compound & space group & system & functional & volume [Å³ per atom] & measured \\
\hline
MnNiTaTi & F-43m & - & r2SCAN+SOC & 14 & - \\
BN3Zr4 & Pm-3m & - & hybrid DFT (HSE06) & 12 & - \\
Mg4Zn4Se3S5 & P1 & - & DFT (r2SCAN) & 22 & - \\
rhombohedral potassium metaniobate & - & biaxial ε∥ = -2%, (11-20) plane & r2SCAN+D3(BJ) & 13 & unstrained KNbO3 (P4mm): volume = 12.98 Å³/atom (diffraction) \\
CdP2Rb4 & R-3m & - & PET-MAD-S 1.6 (machine-learned potential) & 40 & - \\
GaIrLi2 & F-43m & - & optB88-vdW & 14 & GaIrLi2 (Fm-3m): volume = 13.77 Å³/atom (diffraction) \\
HLaS2 & P21/m & - & PET-MAD-S 1.6 (machine-learned potential) & 22 & - \\
InPd3 & Immm & - & DFT-PBEsol & 16 & - \\
wolframite indium orthoniobate & - & at a pressure of 8 GPa & hybrid DFT (HSE06) & 12 & InNbO4 (P2/c) at ambient pressure: volume = 11.96 Å³/atom (diffraction) \\
Cd2CuGaSe4 & I-4 & - & PET-MAD-S 1.6 (machine-learned potential) & 25 & - \\
MgCd3Se2Te2 & Cmm2 & - & PET-OMAD-S (machine-learned potential) & 31 & - \\
BeS2Zn & P3m1 & under uniaxial strain of -3% in the [1-100] direction & WC & 16 & - \\